DFT results

According to r2SCAN, ErMn12 (space group I-4m2, #119) has a reflectance at 450 nm of 46 %, a reflectance at 550 nm of 46 %, a reflectance at 633 nm of 49 % and a reflectance at 650 nm of 50 %.

At the r2SCAN level, La2Co4Ge3P (space group P4mm, #99) shows an elastic shear modulus of 64.3 GPa, a Young's modulus of 161 GPa, a Poisson ratio (ν) of 0.25, a D_calc of 7.54 g cm⁻³, a modulus of hydrostatic compression of 108 GPa and a universal elastic anisotropy (AU) of 0.49.

At the r2SCAN level, YNiSb2 (space group P4/nmm, #129) shows an enthalpy of formation of -0.8 eV atom⁻¹.

At the r2SCAN level, ScAuSi (space group P63mc, #186) shows a volume per atom of 18 Å³/atom. Experimentally, ScAuSi (P-6m2) has a volume of 17.42 Å³/atom (diffraction).

At the r²SCAN+U level, K3FeO4 (potassium ferrate(V)) (space group Pnma, #62) shows an average Bader charge of K of 0.85 e, an average Bader charge of Fe of 1.80 e and an average Bader charge of O of -1.09 e.

According to r2SCAN, Fe2RhPd2 (space group C2/m) has a theoretical electronic band gap of 0.0 eV.

At the r2SCAN level, Ca2Zn4Ga3Al (space group P-4m2, #115) shows an elastic shear modulus of 36.4 GPa, a Young's modulus of 92.4 GPa, a Poisson ratio (ν) of 0.27, a D_calc of 5.11 g cm⁻³, a modulus of hydrostatic compression of 65.6 GPa and a universal elastic anisotropy (AU) of 0.47.

According to r2SCAN, Ba6IrPdAu2 (space group R3, #146) has a Ba 5d partial density of states at the Fermi level per eV per Ba atom of 0.69, an Ir 5d partial density of states at the Fermi level per eV per Ir atom of 0.19, a Pd 4d partial density of states at the Fermi level per eV per Pd atom of 0.065 and an Au 5d partial density of states at the Fermi level per eV per Au atom of 0.024.